First-principles data

Task: estimate the HISS result for Ca3ZnO [Pm-3m].
Answer: theoretical band gap 0.00 eV

Q: What does DD-RSH-CAM give for monoclinic C5H5ClIAs [P21/m, no. 11]?
A: The theoretical band gap is 4.51 eV.

Task: estimate the HISS result for L10 PtMn (uniaxial ε_[100] = +2.25%, ε⊥ = 0).
Answer: theoretical band gap 0.00 eV
As measured, unstrained PtMn (P4/mmm) has a band gap of 0 eV (metallic, no gap).

Q: What does hybrid DFT (HSE06) give for monoclinic CdI3 [C2, no. 5]?
A: The theoretical band gap is 2.74 eV.

Task: estimate the DFT (LDA) result for cubic Hf4BN3 [Pm-3m, no. 221].
Answer: theoretical band gap 0.00 eV

Task: estimate the DD-r2SCANH result for Mg2AuAlTe4 [I-42m].
Answer: theoretical band gap 2.27 eV

Task: estimate the HSE06+D3(BJ) result for trigonal Zn2Sc2S2Se3 [P-3m1, no. 164] (cell parameters taken from Zn2Al2S2Se3).
Answer: theoretical band gap 1.11 eV

Q: What does hybrid DFT (HSE06) give for In2Ga2ZnCuO8 [Pm] (+2% uniaxial strain along [010], other dimensions held)?
A: The theoretical band gap is 1.89 eV.

Q: What does sX-LDA give for orthorhombic KTlCdSnSe4 [I222, no. 23] (cell parameters taken from KTlCdSnTe4)?
A: The theoretical band gap is 2.38 eV.

Task: estimate the hybrid DFT (HSE06) result for orthorhombic Fe7Ni [Pmmm, no. 47].
Answer: theoretical band gap 0.00 eV

Task: estimate the PBEsol+DMFT result for NbW [I41/amd].
Answer: theoretical band gap 0.00 eV

Task: estimate the HSE06+D3 result for triclinic C18H10Cl2O2S2 [P-1, no. 2] (at 8 GPa).
Answer: theoretical band gap 1.72 eV
In the lab, C18H10Cl2O2S2 (P-1) at ambient pressure shows an optical gap of 2.08 eV (295 K, optical spectroscopy).

Task: estimate the WC result for trigonal ordered Hg0.25Cd0.75Se0.75Te0.25 [P3m1, no. 156] (cell parameters taken from HgZn3Se3Te).
Answer: theoretical band gap 0.00 eV

Task: estimate the hybrid DFT (HSE06) result for tetragonal ordered ScIr2Sn0.5Ge0.5 [P4/nmm, no. 129].
Answer: theoretical band gap 0.00 eV

Task: estimate the hybrid DFT (HSE06) result for rhombohedral BaLi4Sb2 [R-3m, no. 166] (shear strain of +6.75% between the [0001] and [11-20] directions).
Answer: theoretical band gap 0.90 eV

Q: What does DFT (r2SCAN) give for orthorhombic Ta5Ga6 [Cmmm, no. 65]?
A: The theoretical band gap is 0.00 eV.

Q: What does optB88-vdW give for triclinic gallium orthoniobate (GaNbO4) [P-1, no. 2]?
A: The theoretical band gap is 3.55 eV.

Task: estimate the HISS result for rhombohedral In2Al3AsBi4 [R3m, no. 160].
Answer: theoretical band gap 0.00 eV

Task: estimate the WC result for TaFe [Pm-3m] (spins tetrahedral).
Answer: theoretical band gap 0.00 eV

Q: What does GW (G0W0 from HSE06) give for monoclinic NaLiZnS2 [Cm, no. 8] (cell parameters taken from NaLiMnS2)?
A: The theoretical band gap is 3.82 eV.
In the lab, unstrained NaLiZnS2 (alloy, P-3m1) shows a band gap of 3.41 eV (UV-Vis transmission).

Q: What does HSE12s+SOC give for cubic CaMg [Pm-3m, no. 221]?
A: The theoretical band gap is 0.00 eV.

Task: estimate the hybrid DFT (HSE06) result for B-type yttrium sesquioxide (biaxially strained by +4.5% in the (010) plane, cell otherwise fixed).
Answer: theoretical band gap 5.42 eV
Experiment gives unstrained Y2O3 (bixbyite, Ia-3) a band gap of 5.5 eV.

Task: estimate the r2SCAN-L result for cristobalite-type germanium(IV) oxide [P41212, no. 92].
Answer: theoretical band gap 3.56 eV
When GeO2 (rutile, P42/mnm) is measured, the band gap is 4.68 eV (10 K, optical absorption).

Task: estimate the hybrid DFT (HSE06) result for tetragonal ordered Hf0.25Zr0.75O2 [P422, no. 89].
Answer: theoretical band gap 5.52 eV